{"formula": "Zn3MgTe4", "sg": "#121", "xc": "HSE", "computed minimum direct energy gap [eV]": 2.35, "calculated density [g/cm^3]": 5.03, "energy above the lowest-energy combination of other phases [meV atom⁻¹]": 11, "measured": "Zn3MgTe4 (alloy, F-43m): band gap 2.4 eV (UV-vis-NIR transmittance)"}
{"formula": "TiZr3O8", "sg": "#2", "xc": "HSE", "computed minimum direct energy gap [eV]": 4.87, "computed electronic band gap Eg with SOC included [eV]": 4.82, "calculated density [g/cm^3]": 5.50, "energy above the lowest-energy combination of other phases [meV atom⁻¹]": 37}
{"formula": "BaTa2O6", "sg": "Pmma", "xc": "HSE", "computed minimum direct energy gap [eV]": 4.68, "calculated density [g/cm^3]": 7.78, "energy above the lowest-energy combination of other phases [meV atom⁻¹]": 30, "measured": "BaTa2O6 (hexagonal, P6/mmm): density 7.65 g/cm³ (experimental density); BaTa2O6 (tetragonal, P4/mbm): band gap 3.8 eV"}
{"formula": "stannite-type SnMgCu2Se4", "xc": "HSE", "computed minimum direct energy gap [eV]": 0.98, "computed electronic band gap Eg with SOC included [eV]": 0.90}